First-principles data

We ran LDA on Mn1 P2 V1 (Pmn2₁) and found that its calculated band gap is 0.00 eV. We ran SevenNet-0 (machine-learned potential) on Fe4 Mn3 Ni1 (C2/m) (remark: doubtful: it relaxed to a cell whose proportions differ from the given one's by over 8%) and found that its lowest optical phonon at the zone centre (negative if imaginary) is -46.00 cm⁻¹. We ran PBE on a two-dimensional crystal of S2 W1 (strained +2% along both in-plane axes) and found that its ionization potential is 5.58 eV. We ran PBE on InTe-II and found that its density of states within about 0.2 eV of the Fermi level is 0.506 states/eV per atom, its mean Fermi velocity is 9.177 10⁵ m/s, its Drude plasma energy (mean over directions) is 6.436 eV and its resistivity times mean free path, ρλ (mean over directions) is 12.23 10⁻¹⁶ Ω m². When Cl1 Cs1 O3 (Pnma) (biaxial ε_∥ = +1.2%, (001) plane) is calculated with PBEsol, the hole mass (harmonic mean over directions) is 4.728 m_e, the energy relative to the unstrained cell is -0.012 meV/atom and the mean in-plane stress, positive in tension is 0.127 GPa. We ran LDA on Al1 In1 Se2 Te1 (Cm) (uniaxially strained by +1.5% along [100], zero transverse strain) and found that its density of states within about 0.2 eV of the Fermi level is 0.121 states/eV per atom. When wurtzite SiGe (P63mc) is calculated with PBE0, the calculated band gap is 1.69 eV. In the lab, Si0.5Ge0.5 (alloy, amorphous) shows an optical gap of 1.43 eV (film, hydrogenated a-Si,Ge:H, about 50 at.% Ge, magnetron sputtered, Tauc plot). When ordered Ge₀.₇₅Si₀.₂₅O₂ (C2/m) (-2.4% [100] uniaxial strain) is calculated with PBEsol, the lattice constant a is 8.500 Å, the lattice constant b is 5.685 Å, the lattice constant c is 4.420 Å, the density is 5.814 g/cm³, the mean distance to the nearest neighbour is 1.822 Å and the shortest distance from Si to its first shell of neighbours is 1.784 Å. When chalcopyrite AgGaS₂ (I-42d) is calculated with PBEsol, the volume is 20.9 Å³/atom. Experiment gives it a volume of 21.15 Å³/atom (diffraction). We ran PET-OMat-S (machine-learned potential) on cubic LaAlO₃ (Pm-3m) (under biaxial strain of +2% in the (001) plane, other dimensions fixed) and found that its energy relative to the unstrained cell is 11.64 meV/atom and its mean in-plane stress, positive in tension is 8.023 GPa. When Ta1 Ti1 (R-3m) is calculated with PBEsol, the density of states within about 0.2 eV of the Fermi level is 1.512 states/eV per atom and the mean Fermi velocity is 4.165 10⁵ m/s. We ran r2SCAN on Cr1 Cu1 O6 Sr4 (Cmcm) and found that its largest spin moment on one atom is 3.000 μB. We ran PBE on Ca7Mn4Ga13 (Pm) and found that its magnetic moment is 0.29 μB/atom. We ran r2SCAN on C2 Mo3 N2 Nb1 (P3m1) (biaxial ε_∥ = +3.6%, (0001) plane) and found that its volume is 11.0 Å³/atom. When CsCl-type YZn is calculated with r2SCAN, the volume is 22.6 Å³/atom. In the lab, it shows a volume of 22.56 Å³/atom (diffraction). When O6 Sn1 Sr2 Ti1 (P4/m) is calculated with RPBE, the electron effective mass is 0.45 m_e.